Simulation summary

Q: What does LAK give for sphalerite (ZnS)?
A: The calculated band gap is 3.0 eV.
When ZnS (F-43m) is measured, the band gap is 3.68 eV (zinc blende, direct, bulk).

Task: estimate the LDA+U result for rhombohedral CoBi2GeO6 in R3 ((0001)-plane biaxial strain: -1.5%).
Answer: calculated band gap 0.0 eV

Q: What does GLLB-SC give for Zr2HfO6 in I4/mmm (at 1.5 GPa)?
A: The calculated band gap is 6.4 eV.

Q: What does WC give for orthorhombic ordered Mg0.25Cd0.75Te in Amm2?
A: The calculated band gap is 1.0 eV.

Q: What does DFT (r2SCAN) give for NaAgCl2 in P3m1?
A: The calculated band gap is 2.6 eV.

Q: What does HSE06@PBE give for monoclinic Zn2CdGa2GeO8 in Cm?
A: The calculated band gap is 2.2 eV.

Task: estimate the DFT-LDA result for trigonal TaRuN2 in P3m1.
Answer: calculated band gap 0.0 eV

Task: estimate the HSE06@PBE result for Ge2SSe in Pmn21.
Answer: calculated band gap 1.3 eV
Experiment gives Ge2SSe (alloy, Pnma) a band gap of 1.38 eV (polarised absorption and photoreflectance).